Compound  Symmetry  System  Theory  Remark  Highest phonon wavenumber at q = 0 (without LO–TO splitting) [cm-1]  observed
GaAlSb2  R3m  -2.25% uniaxial strain along [0001], other dimensions held  LDA  without LO-TO splitting  337  -
CdZnGa4O8  F-43m  -  MACE-MPA-0+D3(BJ) (machine-learned potential)  without LO-TO splitting  719  -
rock-salt ZrN  Fm-3m  -  PBE  doubtful; without LO-TO splitting  477  -
h-boron nitride  -  2 GPa  rev-vdW-DF2  without LO-TO splitting  1357  BN (hexagonal, AA' stacking, P63/mmc) at ambient pressure: highest zone-centre phonon = 1366 cm⁻¹ (Raman spectroscopy)